Computed values

1. KFeO2 [#146]: r2SCAN+U formation energy from the elements -1.72 eV atom⁻¹; vs observed: KFeO2 (Pbca): formation enthalpy -691 kJ/mol (298 K, thermochemical tables)
2. Mn5CoGa2 [#38]: r2SCAN meta-GGA formation energy from the elements -0.18 eV atom⁻¹
3. Cs4Na2Tl2Pb7 [#1]: HSE06 hybrid DFT computed lowest direct bandgap 1.14 eV
4. MnV2O4 [I41/a], double counting: following, kelvin: 600: PBEsol+DMFT at 600 K smaller of the magnetic-ion shares of the valence and conduction band edge states in DMFT, taken as 0 when no gap exists or a wide band sets it 86 %, mean long-time local moment on manganese in dynamical mean-field theory 4.8 Bohr magnetons